crystal, space group, system, theory, volume per atom [Å³/atom], measured
AgCu2Al, "R3m, No. 160", under an applied pressure of 1.5 GPa, EAM (force field), 14.3, -
NbGe2, Fddd, -, DFT (PBE), 16.5, -
MgCdAl4O8, F-43m, -, WC, 10.1, -
SiC, "P-6m2, No. 187", -, non-SCC DFTB (tight binding), 11.6, SiC (R3m): volume 10.36 Å³/atom (diffraction)